Compound; Space group; Method; Result; measured
SrNb(BO3)2; P-1; hybrid DFT (HSE06); calculated least direct gap 2.06 eV; -
KVCl5; Imm2; hybrid DFT (HSE06); calculated least direct gap 2.73 eV; -
PbAcAg2F8; P-1; hybrid DFT (HSE06); calculated least direct gap 0.17 eV; -
Ir1 Li1 Mg1 O4; Imma; hybrid DFT (HSE06); calculated least direct gap 2.15 eV; -
F2 O4 V3; P1; hybrid DFT (HSE06); calculated least direct gap 1.23 eV; -
Pd3 Rb2 S4; Fmmm; hybrid DFT (HSE06); "calculated least direct gap 2.33 eV; calculated band gap with spin-orbit coupling 2.20 eV"; -
strontium orthogermanate (Sr₂GeO₄); P2₁/m; hybrid DFT (HSE06); "calculated least direct gap 5.38 eV; calculated band gap with spin-orbit coupling 5.38 eV"; -
Ag1 Ca1 F6 Mg1; P4₂nm; hybrid DFT (HSE06); calculated least direct gap 2.57 eV; -
Ba1 O4 Pb3; P6̄2c; hybrid DFT (HSE06); "calculated least direct gap 2.92 eV; calculated band gap with spin-orbit coupling 2.85 eV; calculated least direct gap with spin-orbit coupling 2.85 eV"; -
C12H10Cl3P; C2/c; hybrid DFT (HSE06); "calculated least direct gap 4.60 eV; calculated band gap with spin-orbit coupling 4.53 eV"; -
Ba2PtTiO6; Fm-3m; hybrid DFT (HSE06); "calculated least direct gap 2.48 eV; calculated band gap with spin-orbit coupling 2.38 eV; calculated least direct gap with spin-orbit coupling 2.42 eV"; -
Au1 Ba1 La1 S2 Se1; Cmcm; hybrid DFT (HSE06); "calculated least direct gap 2.55 eV; calculated band gap with spin-orbit coupling 2.40 eV; calculated least direct gap with spin-orbit coupling 2.52 eV"; -
Be1 Ge1 Na2 S4; I4̄; hybrid DFT (HSE06); "calculated least direct gap 4.10 eV; calculated band gap with spin-orbit coupling 4.03 eV"; -
Ca2 O10 Si2 Ti1 Zr1; P1̄; hybrid DFT (HSE06); "calculated least direct gap 5.05 eV; calculated band gap with spin-orbit coupling 5.02 eV"; -
Cl3 K1 Tc1; C2/c; r²SCAN+rVV10; calculated least direct gap 2.07 eV; -
strontium manganite (SrMnO₃); P6₃mc; hybrid DFT (HSE06); calculated least direct gap 3.90 eV; SrMnO3 (4H hexagonal perovskite, P63/mmc): band gap = 2.5 eV (film, UV-Vis transmission)
Ga2 Se2 Te2 Zn1; P1; hybrid DFT (HSE06); "calculated least direct gap 2.10 eV; calculated band gap with spin-orbit coupling 1.93 eV; calculated least direct gap with spin-orbit coupling 1.93 eV"; -
Ce3Am2O10; C2/m; DFT (r2SCAN); "calculated least direct gap 0.72 eV; calculated band gap with spin-orbit coupling 0.66 eV"; -
Cl2 Mn3 O8 Sr4; I4/mmm; hybrid DFT (HSE06); calculated least direct gap 1.74 eV; -
Ca2RhTiO6; P21/c; hybrid DFT (HSE06); calculated least direct gap 1.42 eV; -
F1 Fe1 O4 P1; C2/c; hybrid DFT (HSE06); calculated least direct gap 0.48 eV; -
Bi2 Na1 O6 Sb1; R3; hybrid DFT (HSE06); "calculated least direct gap 4.44 eV; calculated band gap with spin-orbit coupling 3.72 eV; calculated least direct gap with spin-orbit coupling 3.76 eV"; -
Ag1 Li1 Pu2 S4; P2/m; hybrid DFT (HSE06); calculated least direct gap 2.12 eV; -
C₁₂H₈N₆O₂S₂; P1̄; hybrid DFT (HSE06); "calculated least direct gap 1.45 eV; calculated band gap with spin-orbit coupling 1.43 eV"; -